DFT results

| Crystal | Space group | Case | Theory | Remark | Result | experimental value |
|---|---|---|---|---|---|---|
| U2Cu4P5 | I4/mmm | - | PET-OMat-S (machine-learned potential) | - | bulk modulus B 123 GPa | - |
| Ca4BiTe2Br | Cccm | - | PET-OMat-S+D3(BJ) (machine-learned potential) | - | transverse wave speed cT in a polycrystalline solid 2.227 km/s; Debye characteristic temperature from elastic data 234.0 K | - |
| AgNCO | P2_1/m | pressurized to 1.5 GPa | rev-vdW-DF2 | - | cell volume per atom 13.9 Å³ per atom | AgNCO (P21/m) at ambient pressure: volume 14.89 Å³/atom (diffraction) |
| TiMo3 | Fm-3m | +1% biaxial strain parallel to (111) | BEEF-vdW | - | computed band-gap energy 0.00 eV | - |
| CHI3 | P6_3 | pressurized to 8 GPa | DFT-LDA | - | cell volume per atom 20.8 Å³ per atom | - |
| PtS2Cl6 | P-1 | pressurized to 2 GPa | TASK | doubtful | direction-averaged hole mass mh (harmonic mean) 2.178 m_e | - |
| Heusler Ni2CuSn | - | +3% strain along the [110] axis, no transverse cell relaxation | HSE | - | density of states N(E) averaged over approximately EF ± 0.2 eV 0.380 states/eV per atom; average Fermi velocity 8.883 10⁵ m/s; E_strain 8.823 meV per atom; uniaxial stress (+ tensile, − compressive) 6.972 GPa | - |
| TiWMn | I4mm | +1% biaxial strain parallel to (110) | mBEEF | doubtful: the reference from which the result counts may be unsound | E_strain 3.287 meV per atom; mean biaxial stress (tension positive) 3.952 GPa | - |
| AuPb | P63/mmc | - | r²SCAN | - | cell volume per atom 25.5 Å³ per atom | - |
| Co2PtCu | P4mm | - | WC | - | density of states N(E) averaged over approximately EF ± 0.2 eV 0.871 states/eV per atom; average Fermi velocity 3.500 10⁵ m/s; spin polarization ratio near the Fermi energy -54.81 %; maximum site-projected spin moment 1.711 Bohr magnetons | - |
| ordered YSi0.5Ge0.5 | Amm2 | - | MS1 | - | heat of formation -0.87 eV/atom | - |
| Sc2CrAuC | Cmmm | ↑↑ spin arrangement | mBEEF | - | total magnetic moment per atom 0.49 Bohr magnetons per atom | - |
| AgAu5Sn4Sb4 | P-1 | pressurized to 4 GPa | SOGGA | - | cell volume per atom 22.4 Å³ per atom | - |
| TaVSi | P-62m | - | r²SCAN | - | total magnetic moment per atom 0.41 Bohr magnetons per atom | - |
| Mo12IrRh3 | Fm-3 | - | r²SCAN | - | theoretical density 11.22 g/cm3; ⟨dNN⟩ 2.554 Å; a-axis lattice constant 9.928 Å; average nearest-neighbor distance at the 12-coordinate Rh site 2.774 Å | - |
| BaAu2SiS3Se | C2 | C2 configuration, 50% heteroatomic pairs | BEEF-vdW | doubtful: it includes the strain energy of another functional's geometry | heat of formation -0.89 eV/atom | - |